Simulation summary

Crystal & Symmetry & System & Theory & Remark & Volume per atom [Å³/atom] & lab value \\
\hline
Fe3PdN & Pm-3m & -2.4% biaxial strain in the (001) plane & MACE-MPA-0 (machine-learned potential) & - & 11.0 & - \\
ε-Fe & - & - & GGA-PBE & - & 10.2 & Fe (Im-3m): volume 11.76 Å³/atom (298 K, diffraction) \\
C14 Os$_2$Y & No. 194 & - & SevenNet-0 (machine-learned potential) & - & 18.2 & - \\
SnZrPb$_2$O$_6$ & No. 25 & - & MACE-MPA-0 (machine-learned potential) & - & 14.8 & - \\
zinc-blende CdSe & - & - & bond-order (force field) & - & 27.6 & CdSe (P63mc): volume 28.05 Å³/atom (diffraction) \\
MoFeCa$_2$O$_6$ double perovskite & - & +1.5% biaxial strain in the (010) plane & GGA-PBEsol & doubtful & 10.9 & unstrained MoFeCa2O6 (P21/c): volume 11.52 Å³/atom (diffraction) \\
NdYO$_3$ & No. 156 & at 8 GPa & PET-OMat-S (machine-learned potential) & - & 13.9 & - \\
ordered MgSi$_{0.25}$Ge$_{0.75}$ & No. 38 & - & GGA-PBE & - & 19.4 & - \\
Sn & No. 129 & +1% uniaxial strain along [001] & LDA & doubtful: it relaxed to a cell whose proportions differ from the given one's by over 8% & 27.4 & unstrained Sn (I41/amd): volume 27.05 Å³/atom (diffraction) \\
ordered Hf$_{0.75}$Zr$_{0.25}$O$_2$ & No. 25 & - & r2SCAN+rVV10 & - & 11.0 & - \\
ordered Sn$_{0.25}$Ge$_{0.625}$Si$_{0.125}$ & No. 6 & +4.5% uniaxial strain along [100] & SCAN & - & 26.0 & - \\
AlN & Fm-3m & -0.8% biaxial strain in the (111) plane & r²SCAN & - & 8.1 & unstrained AlN (P63mc): volume 10.43 Å³/atom (diffraction) \\
CuCl$_2$ & No. 58 & - & LDA & doubtful & 19.5 & CuCl2 (C2/m): volume 21.92 Å³/atom (diffraction) \\
HfO2 & P42/nmc & - & GGA-PBE & - & 11.0 & HfO2 (P21/c): volume 11.53 Å³/atom (diffraction) \\
Ni4GeSi3 & Pm & at 16 GPa & PET-OMat-S (machine-learned potential) & doubtful: it relaxed to a cell whose proportions differ from the given one's by over 8% & 11.5 & - \\
ordered Ba$_{0.5}$Ca$_{0.5}$HfO$_3$ & No. 123 & - & GGA-PBE & - & 14.3 & - \\